First-principles data

At the DFT (r2SCAN) level, Eu$_{3}$Y(PO$_{4}$)$_{4}$ (Cm, no. 8) shows a pressure coefficient of the band gap dE_g/dP of 10.4 meV/GPa, a calculated band-gap deformation potential dE_g/d ln V of -1.35 eV, a d ln μ/d ln V of the magnetic moment μ of 0.19 and a bulk modulus of elasticity of 129 GPa.
At the r2SCAN+rVV10 level, CrPSe2S2 (C2/m) shows a pressure coefficient of the band gap dE_g/dP of -23.0 meV/GPa, a calculated band-gap deformation potential dE_g/d ln V of 0.59 eV, a calculated direct-gap volume deformation potential a$_{V}$ of 0.59 eV, a d ln μ/d ln V of the magnetic moment μ of 0.16 and a bulk modulus of elasticity of 25.6 GPa.
At the r2SCAN+U level, MnCr2WO8 (Cmmm) shows a pressure coefficient of the band gap dE_g/dP of -4.4 meV/GPa, a calculated band-gap deformation potential dE_g/d ln V of 1.00 eV, a calculated direct-gap volume deformation potential a$_{V}$ of 1.10 eV, a d ln μ/d ln V of the magnetic moment μ of 0.42 and a bulk modulus of elasticity of 227 GPa.
At the r2SCAN+rVV10 level, SrCa$_{2}$SnS$_{4}$ (strontium calcium tin sulfide) (P2/m, no. 10) shows a pressure coefficient of the band gap dE_g/dP of -91.5 meV/GPa, a calculated band-gap deformation potential dE_g/d ln V of 5.52 eV, a calculated direct-gap volume deformation potential a$_{V}$ of 1.01 eV and a bulk modulus of elasticity of 60.3 GPa.
At the r2SCAN+U level, CaMn(SeO4)2 (I-4m2) shows a pressure coefficient of the band gap dE_g/dP of 10.4 meV/GPa, a calculated band-gap deformation potential dE_g/d ln V of -0.81 eV, a d ln μ/d ln V of the magnetic moment μ of 0.03 and a bulk modulus of elasticity of 77.8 GPa.
At the DFT (r2SCAN) level, Y$_{5}$Ir$_{2}$O$_{12}$ (yttrium iridium oxide) (C2/m, no. 12) shows a pressure coefficient of the band gap dE_g/dP of -4.0 meV/GPa, a calculated band-gap deformation potential dE_g/d ln V of 0.66 eV, a calculated direct-gap volume deformation potential a$_{V}$ of 0.56 eV, a d ln μ/d ln V of the magnetic moment μ of 0.02 and a bulk modulus of elasticity of 163 GPa.
At the DFT (r2SCAN) level, LiCaGaF$_{6}$ (lithium calcium gallium fluoride) (P$\bar{3}$1c, no. 163) shows a pressure coefficient of the band gap dE_g/dP of 67.3 meV/GPa, a calculated band-gap deformation potential dE_g/d ln V of -4.79 eV, a calculated direct-gap volume deformation potential a$_{V}$ of -4.99 eV and a bulk modulus of elasticity of 71.1 GPa.
At the r2SCAN+rVV10 level, BaSeS$_{3}$ (P2$_{1}$/m, no. 11) shows a pressure coefficient of the band gap dE_g/dP of -45.5 meV/GPa, a calculated band-gap deformation potential dE_g/d ln V of 1.15 eV, a calculated direct-gap volume deformation potential a$_{V}$ of 1.15 eV and a bulk modulus of elasticity of 25.3 GPa.
At the r2SCAN+rVV10 level, AgIn4AlTe8 (P-42m) shows a pressure coefficient of the band gap dE_g/dP of 75.7 meV/GPa, a calculated band-gap deformation potential dE_g/d ln V of -2.25 eV, a calculated direct-gap volume deformation potential a$_{V}$ of -1.33 eV and a bulk modulus of elasticity of 29.7 GPa.
At the r2SCAN+rVV10 level, HfP$_{2}$S$_{8}$ (P$\bar{4}$n2, no. 118) shows a pressure coefficient of the band gap dE_g/dP of -181 meV/GPa, a calculated band-gap deformation potential dE_g/d ln V of 2.85 eV, a calculated direct-gap volume deformation potential a$_{V}$ of 2.84 eV and a bulk modulus of elasticity of 15.7 GPa.
At the DFT (r2SCAN) level, Li$_{2}$O$_{2}$ (lithium oxide) (P4$_{2}$/mnm, no. 136) shows a pressure coefficient of the band gap dE_g/dP of 14.4 meV/GPa, a calculated band-gap deformation potential dE_g/d ln V of -0.74 eV, a calculated direct-gap volume deformation potential a$_{V}$ of -0.90 eV and a bulk modulus of elasticity of 51.5 GPa. As measured, Li2O2 (P63/mmc) has a bulk modulus of 94.77 GPa (powder, synchrotron XRD in a diamond anvil cell to 57 GPa).
At the DFT (r2SCAN) level, ZnGeO$_{3}$ (Amm2, no. 38) shows a pressure coefficient of the band gap dE_g/dP of 23.9 meV/GPa, a calculated band-gap deformation potential dE_g/d ln V of -2.09 eV, a calculated direct-gap volume deformation potential a$_{V}$ of -2.09 eV and a bulk modulus of elasticity of 87.5 GPa.